Calculated properties

V3Fe5Zn2 in Pmma; DFT (r2SCAN); mean atomic volume: 12.8 Å^3/atom
Cu3Ge2Os2O12 in Pn-3; r²SCAN+U; mean atomic volume: 10.1 Å^3/atom
antifluorite copper(I) telluride; r²SCAN+rVV10; mean atomic volume: 18.8 Å^3/atom
Mg2MnRuN4 in P1; DFT (r2SCAN); mean atomic volume: 9.4 Å^3/atom
Sr2CrOsO6 in P4/mcc; r²SCAN+U; mean atomic volume: 11.9 Å^3/atom
Mn2CuBe7Al2 in R-3m; DFT-PBEsol; mean atomic volume: 9.4 Å^3/atom
SrAl3 in Cmcm; DFT (r2SCAN); mean atomic volume: 24.1 Å^3/atom
lutetia (Lu2O3) in C2/m; DFT (r2SCAN); mean atomic volume: 15.0 Å^3/atom [measured: Lu2O3 (I213): volume = 14.02 Å³/atom (diffraction)]
Nb8Si in Cmcm; DFT (r2SCAN); mean atomic volume: 17.7 Å^3/atom
Y2ScNi2Bi5 in Pm; r²SCAN+rVV10; mean atomic volume: 25.5 Å^3/atom
MnCoAs in P-62m; DFT (r2SCAN); mean atomic volume: 13.2 Å^3/atom
MnIrBe2 in Fm-3m; DFT (r2SCAN); mean atomic volume: 10.7 Å^3/atom
FeScGaAlN4 in P3m1; DFT (r2SCAN); mean atomic volume: 11.2 Å^3/atom
ScTa3 in Pm; DFT (r2SCAN); mean atomic volume: 19.3 Å^3/atom
Ti2Ge3 in Pmmn, spin polarisation off; DFT (r2SCAN); mean atomic volume: 16.1 Å^3/atom
Sc2InN2 in P63/mmc; DFT (r2SCAN); mean atomic volume: 13.9 Å^3/atom
Ba2Cu6Ga11 in R-3m; DFT (r2SCAN); mean atomic volume: 17.5 Å^3/atom
Y2ReC2 in Pnma; DFT (r2SCAN); mean atomic volume: 16.6 Å^3/atom
Mn2FeSbO6 in R3; r²SCAN+U; mean atomic volume: 11.4 Å^3/atom
Sr4NiRuO8 in Cmmm; DFT (r2SCAN); mean atomic volume: 13.4 Å^3/atom
Fe2Ni2PdAs4 in P21/m; r²SCAN+rVV10; mean atomic volume: 14.0 Å^3/atom
Zn2In2Se5 in Pm; r²SCAN+rVV10; mean atomic volume: 25.3 Å^3/atom
Cr3Ru2Al8 in I-43m; DFT (r2SCAN); mean atomic volume: 14.6 Å^3/atom
Ca10Cr6BO26 in P-1; DFT (r2SCAN); mean atomic volume: 13.1 Å^3/atom